First-principles data

Mg3La4Zn (P4/mmm), neutral La vacancy (14-fold site), 32-atom cell | DFT-PBEsol | density of states within about 0.4 eV of the Fermi level 1.049 states/eV per atom
trigonal HfSnSe<sub>2</sub>Te<sub>2</sub> (P-3m1), neutral Te-on-Sn antisite (Te<sub>Sn</sub>), supercell size: 24 atoms | r2SCAN+D3(BJ) | density of states within about 0.4 eV of the Fermi level 0.148 states/eV per atom
monoclinic Cd<sub>2</sub>Ge<sub>2</sub>PSb<sub>3</sub> (C2) | DFT-r2SCAN | shear modulus (Hill average) 25.51 GPa | Young's modulus (Hill average) 65.74 GPa | Poisson's ratio (Hill average) 0.288 | longitudinal speed of sound in a polycrystal 3.959 km/s | transverse speed of sound in a polycrystal 2.159 km/s | elastic Debye temperature 233.2 K
monoclinic ordered Sn<sub>0.125</sub>Ge<sub>0.5625</sub>Si<sub>0.3125</sub> (Cm) | GFN1-xTB (tight binding) | density of states within about 0.4 eV of the Fermi level 0.111 states/eV per atom
tetragonal CaPdMnGe<sub>2</sub> (I-4m2), (1 0 0)-oriented surface, slab thickness = 8.3 Å | DFT-HSE06 | calculated band gap 0.00 eV
tetragonal Ti<sub>3</sub>Fe<sub>4</sub>Ga (P4/mmm), (1 1 0)-oriented surface, slab thickness = 6.2 Å | SOGGA (remark: doubtful) | magnetic moment 0.39 μB/atom
monoclinic BaPtAuBiSb (P2<sub>1</sub>/m) | DFT (LDA) | density of states within about 0.2 eV of the Fermi level 0.355 states/eV per atom
monoclinic Rb<sub>2</sub>LaBiS<sub>4</sub> (P2/m), neutral missing S atom (v<sub>S</sub>) (next to 2 Bi and 1 La), supercell size: 32 atoms | DFT-HSE06 | calculated widest gap near the Fermi level 1.710 eV | calculated gap between filled and empty levels 1.710 eV
tetragonal CaAgZnSi<sub>2</sub> (I-4m2) | DFT-r2SCAN | lattice constant a 4.188 Å | lattice constant c 10.50 Å
orthorhombic germanium(II) telluride (GeTe) (P2<sub>1</sub>2<sub>1</sub>2<sub>1</sub>), sheet, 1L nanosheet | DFT-HSE06 | calculated smallest direct gap 1.965 eV
cubic Zr<sub>6</sub>AuGa (Pm-3), neutral Zr-on-Au antisite (Zr<sub>Au</sub>), supercell size: 32 atoms | DFT-PBEsol | density of states within about 0.4 eV of the Fermi level 1.043 states/eV per atom
orthorhombic SnGe<sub>2</sub> (Pmm2), Bi on the Sn site (Bi<sub>Sn</sub>) (site 2 of 4), 1 in every 8 substituted | r2SCAN+SOC (remark: doubtful: it includes the strain energy of another functional's geometry) | substitution energy 0.91 eV
monoclinic Hg<sub>2</sub>Zn<sub>2</sub>S<sub>3</sub>Se (Cm), (0 1 0)-oriented surface, slab thickness = 8.0 Å | WC | calculated band gap 1.72 eV
hexagonal SrPdSb (P6<sub>3</sub>/mmc), (11-20)-oriented surface, slab thickness = 6.7 Å | DFT-r2SCAN | mean distance to the nearest neighbour 2.832 Å | distance between the film's outermost nuclei 4.682 Å | shortest distance between two atoms 2.547 Å
hexagonal Sr<sub>7</sub>Ag<sub>3</sub> (P6<sub>3</sub>mc), Li on the Ag site (Li<sub>Ag</sub>), 16.7% Li-doped | r2SCAN+SOC | density of states within about 0.4 eV of the Fermi level 0.896 states/eV per atom
MnPt6Ni5 (P2/m), (001) surface, 6.5 Å film | DFT-r2SCAN (remark: doubtful: it includes the strain energy of another functional's geometry) | surface energy 1.71 J/m2
orthorhombic Mg<sub>5</sub>LaY<sub>2</sub> (Fmmm) | PET-OMat-S (machine-learned potential) | volume 27.0 Å³/atom
monoclinic Na<sub>4</sub>La<sub>2</sub>TcReN<sub>8</sub> (C2) | PET-OMat-S (machine-learned potential) | formation energy -0.62 eV/atom
mercury(II) selenide (HgSe), sheet | HSE03 | electron affinity 3.86 eV
MgCd3STe3 (P3m1), Se substituting for S, 1 in 4 | r2SCANh | calculated widest gap near the Fermi level 1.803 eV | calculated gap between filled and empty levels 1.803 eV
monoclinic NiAg<sub>2</sub>CuIr<sub>3</sub> (Cm) | BLYP (remark: doubtful: it includes the strain energy of another functional's geometry) | formation energy 0.38 eV/atom
Mn5Si3-type Zr5Si3 (P63/mcm), Cr substituting for Zr (8-fold site), 1 in 20 | DFT-PBEsol | substitution energy 1.25 eV
rhombohedral GaAl<sub>3</sub>P<sub>2</sub>As<sub>2</sub> (R3m), neutral missing P atom (v<sub>P</sub>) (next to 3 Al and 1 Ga), relative to the pure elements, supercell of 32 atoms | PET-MAD-S 1.6 (machine-learned potential) | formation energy 4.31 eV
orthorhombic LuSeO<sub>3</sub>Cl (Pnma) | DFT-HSE06 | lattice constant a 7.369 Å | lattice constant b 6.846 Å | lattice constant c 8.636 Å [observed: a = 7.146, b = 6.818, c = 8.64 Å (on the paper's own axes)]
trigonal Hf<sub>2</sub>Zr<sub>3</sub>CrN<sub>6</sub> (P-3m1), Sc on the Zr site (Sc<sub>Zr</sub>) (site 2 of 2), 1 in every 9 substituted | DFT-r2SCAN (remark: doubtful) | net spin moment of the cell 6.13 μB
hexagonal YbZnSn (P6<sub>3</sub>mc), (11-20)-oriented surface, slab thickness = 9.2 Å | r2SCAN+rVV10 (remark: doubtful) | density of states within about 0.2 eV of the Fermi level 1.652 states/eV per atom
tetragonal SrMg<sub>2</sub>Zn<sub>2</sub> (I4/mmm), (1 0 0)-oriented surface, slab thickness = 8.8 Å | DFT-HSE06 | work function 3.29 eV
cubic SnHg<sub>3</sub>S<sub>4</sub> (P-43m) | HISS+SOC | volume 27.0 Å³/atom
monoclinic ordered Ga<sub>0.75</sub>Al<sub>0.25</sub>Sb (Pm), Ni on the Al site (Ni<sub>Al</sub>), 1 in every 4 substituted | SevenNet-0 (machine-learned potential) | substitution energy 0.69 eV
monoclinic Cu<sub>4</sub>PbGeS<sub>4</sub>Se<sub>2</sub> (Cm) | r2SCAN+rVV10 | volume 20.4 Å³/atom
MgHfZn (P4/nmm), (100) surface, 9.6 Å film | DFT-PBEsol | density of states within about 0.2 eV of the Fermi level 0.614 states/eV per atom
orthorhombic ScTi<sub>2</sub>N<sub>2</sub> (Immm) | DFT (LDA) | density of states within about 0.2 eV of the Fermi level 0.570 states/eV per atom